formula; symmetry; functional; result; observed
MgGa2O4; Cmcm; MACE-MPA-0+D3(BJ) (machine-learned potential); "modulus of rigidity (Hill average) 88.29 GPa; polycrystalline Young's modulus (Hill) 228.9 GPa; highest Γ-point phonon frequency of the simulation cell 684.1 cm-1; Poisson's ratio (Voigt–Reuss–Hill average) 0.296; longitudinal wave speed cL in a polycrystal 7.324 km s⁻¹; isotropic aggregate VS 3.939 km s⁻¹"; -
Cs4SeS5; Cm; PET-MAD-S 1.6 (machine-learned potential); "modulus of rigidity (Hill average) 8.00 GPa; polycrystalline Young's modulus (Hill) 20.19 GPa; Poisson's ratio (Voigt–Reuss–Hill average) 0.262; longitudinal wave speed cL in a polycrystal 2.615 km s⁻¹; isotropic aggregate VS 1.485 km s⁻¹; Debye characteristic temperature from elastic data 149.9 K"; -
Al1 As1 Ga2 N2; P3m1; MACE-MPA-0 (machine-learned potential); "modulus of rigidity (Hill average) 44.58 GPa; polycrystalline Young's modulus (Hill) 117.5 GPa; elastic tensor component C11 161.4 GPa; elastic tensor component C12 68.24 GPa; elastic tensor component C13 76.54 GPa; elastic tensor component C33 217.9 GPa"; -
Ba2SrW2O9; R-3m; GGA-PBEsol; "modulus of rigidity (Hill average) 61.97 GPa; polycrystalline Young's modulus (Hill) 157.4 GPa; elastic tensor component C11 224.1 GPa; elastic tensor component C12 78.29 GPa; elastic tensor component C13 66.75 GPa; elastic tensor component C33 166.2 GPa"; -
Cd5 Se3 Te3 Zn1; P3m1; PET-MAD-S 1.6+D3(BJ) (machine-learned potential); "modulus of rigidity (Hill average) 14.69 GPa; polycrystalline Young's modulus (Hill) 39.78 GPa; elastic tensor component C11 66.11 GPa; elastic tensor component C12 35.40 GPa; elastic tensor component C13 31.38 GPa; elastic tensor component C33 80.34 GPa"; -
Bi2 Ge1 Mg1; I-42d; GGA-PBEsol; "modulus of rigidity (Hill average) 11.56 GPa; polycrystalline Young's modulus (Hill) 31.35 GPa; elastic tensor component C11 48.55 GPa; elastic tensor component C12 31.77 GPa; elastic tensor component C13 31.21 GPa; elastic tensor component C33 42.79 GPa"; -
In1 N1 Y3; Pm-3m; PET-OMat-S (machine-learned potential); "modulus of rigidity (Hill average) 65.95 GPa; polycrystalline Young's modulus (Hill) 157.4 GPa; elastic tensor component C11 174.3 GPa; elastic tensor component C12 41.42 GPa; elastic tensor component C44 65.63 GPa; Poisson's ratio (Voigt–Reuss–Hill average) 0.194"; -
C4 Nb1 Ti3; R-3m; GFN1-xTB (tight binding); "modulus of rigidity (Hill average) 146.7 GPa; polycrystalline Young's modulus (Hill) 371.4 GPa; elastic tensor component C11 464.1 GPa; elastic tensor component C12 160.7 GPa; elastic tensor component C13 178.1 GPa; elastic tensor component C33 419.6 GPa"; Ti0.75Nb0.25C (alloy, Fm-3m): Young's modulus 497 GPa (nanoindentation)